[PBE+D3(BJ)] indium monosulfide (P6_3/mmc, hexagonal), starting prototype: NiAs: cell volume per atom = 22.2 Å3/atom; vs experiment: InS (Pnnm): volume 23.29 Å³/atom (diffraction)
[SevenNet-l3i5 (machine-learned potential)] Sr3Ti2PbO9 (P4/mmm): cell volume per atom = 13.4 Å3/atom